Calculated properties

According to PBEsol, Ta3Fe2Au (space group P4/mmm) has a density of states within about 0.2 eV of the Fermi energy of 0.933 states/eV per atom, a Hill-averaged shear modulus GH of 80.38 GPa, a VRH Young's modulus of 216.5 GPa, a second-order elastic constant C11 of 376.9 GPa, a second-order elastic constant C12 of 146.6 GPa and a second-order elastic constant C13 of 185.8 GPa.

According to HSE06, Mg4Zr4CuPd7 (space group Cm, no. 8) has a theoretical band gap of 0.0 eV.

At the OFR2 level, FeNi7B4 (space group Cmm2, no. 35) ([001], [010] shear strain component = +1.5%) shows a density of states within about 0.4 eV of the Fermi energy of 0.680 states/eV per atom, a spin polarization P close to the Fermi level of -12.90 % and a maximum local spin moment of 1.944 μ_B.

According to MACE-MPA-0 (machine-learned potential), Fe2Rh2Pd3 (space group R3m, no. 160) has a softest optical mode frequency at q = 0 (negative if unstable) of 47.87 cm⁻¹.

According to r²SCAN, LaCu2Ga2 (space group P4/nmm, no. 129) (keeping the LaIr2Ga2 lattice) has a density of states within about 0.2 eV of the Fermi energy of 0.600 states/eV per atom.

At the SG4 level, Mg3Cd2ZnSe6 (space group P3m1, no. 156) shows a harmonic mean of the directional hole effective masses of 0.396 mₑ, a Hill-averaged shear modulus GH of 14.70 GPa, a VRH Young's modulus of 40.24 GPa, a second-order elastic constant C11 of 71.28 GPa and a second-order elastic constant C12 of 42.93 GPa.

At the HSE06 level, Ba2NiAs2 (space group I4/mmm, no. 139) shows a maximum local spin moment of 1.251 μ_B.

At the r²SCAN level, Hf3Pb (space group Pm-3m, no. 221) shows a density of states within about 0.2 eV of the Fermi energy of 0.776 states/eV per atom and an average band velocity magnitude at EF of 3.174 10⁵ m/s.

According to r2SCAN+rVV10, Pb5SiC4 (space group R3m, no. 160) has a volume of 19 Å³/atom.

According to PBEsol, NaMnO2 (space group P2/c) (+0.75% uniaxial strain along [001]) has a theoretical band gap of 1.3 eV.

According to MACE-MPA-0+D3(BJ) (machine-learned potential), LiNCO (space group Cmcm, no. 63) (remark: doubtful: it relaxed to a cell whose proportions differ from the given one's by over 8%) has a volume of 12 Å³/atom.

At the r²SCAN level, Co3Pt2Ni3 (space group R-3m) shows a volume of 12 Å³/atom.

At the r2SCAN+rVV10 level, CS2 (space group P4_2/mnm, no. 136) (remark: doubtful) shows a harmonic mean of the directional hole effective masses of 1.156 mₑ.

As measured, C18H10Cl2O2S2 (P-1) at ambient pressure has a volume of 11.20 Å³/atom (130 K, diffraction). According to HSE06+D3, C18H10Cl2O2S2 (space group P-1, no. 2) (P = 3 GPa) has a volume of 10 Å³/atom.

According to HSEsol, a 2D sheet of ordered MoS1.5Te0.5 has a theoretical smallest direct gap of 2.083 eV.

According to PBEsol, C8H24Cl2AgN4O8 (space group P-1) has a density of states within about 0.4 eV of the Fermi energy of 0.060 states/eV per atom.